Task: estimate the r²SCAN result for Hg4F9 (space group P-42m, No. 111).
Answer: formation energy -1.43 eV per atom

Q: What does HSEsol give for RbLuHfO4 (space group Pmc21)?
A: The formation energy is -3.24 eV per atom.

Q: What does r²SCAN+U give for Mn2ScTaO6 (space group R3)?
A: The largest atomic moment is 4.19 μB, the magnetisation is 0.00 T and the lead of parallel spins over the best other order is -24 meV per magnetic atom.

Q: What does r²SCANh give for Ba2GeS4 (space group Pnma, No. 62)?
A: The volume is 27.5 Å³ per atom.
Experiment gives Ba2GeS4 (Pnma) a volume of 26.92 Å³/atom (diffraction).

Task: estimate the r²SCAN+rVV10 result for AlNb2C (space group R-3m, No. 166).
Answer: magnetic moment 0.00 μB per atom

Q: What does r²SCAN+rVV10 give for AgBO2 (space group P21/c, No. 14)?
A: The formation energy is -1.66 eV per atom.

Q: What does r²SCAN+rVV10 give for Cu2ReCl6 (space group R-3)?
A: The volume is 21.1 Å³ per atom.

Q: What does r²SCAN give for Ta2Ni4P (space group P42/mnm)?
A: The density is 11.43 g/cm³, the energy above competing phases is 232 meV/atom, the cohesive energy is 5.73 eV/atom and the states at Fermi level is 0.59 per eV per atom.

Task: estimate the HSE06 result for BaF2 (space group P42/mnm, No. 136).
Answer: computed band gap 7.91 eV
Measurements on BaF2 (Fm-3m) find a band gap of 10.5 eV.

Q: What does r²SCAN give for Al3AuLa (space group I4mm, No. 107)?
A: The density is 6.64 g/cm³, the energy above competing phases is -49 meV/atom, the cohesive energy is 4.35 eV/atom and the states at Fermi level is 0.24 per eV per atom.

Q: What does PBE give for AgMgEu (space group Pnma, No. 62)?
A: The magnetic moment is 0.00 μB per atom.

Task: estimate the r²SCAN result for Ba2Ag4HgAl5 (space group Amm2).
Answer: density 6.42 g/cm³, energy above competing phases 3 meV/atom, cohesive energy 3.14 eV/atom and states at Fermi level 0.30 per eV per atom

Task: estimate the r²SCAN result for ordered Ba0.5Sr0.5O (space group P-6m2, No. 187).
Answer: formation energy -2.80 eV per atom

Q: What does PBE give for Pt3ThB (space group P4mm, No. 99)?
A: The volume is 16.9 Å³ per atom.

Q: What does r²SCAN+U give for TbCrO4 (space group P21/c) (remark: 4f moments left out)?
A: The magnetic moment is 0.17 μB per atom.

Task: estimate the r²SCAN+rVV10 result for Nb2Cu3Tl3S8 (space group C2, No. 5).
Answer: magnetic moment 0.00 μB per atom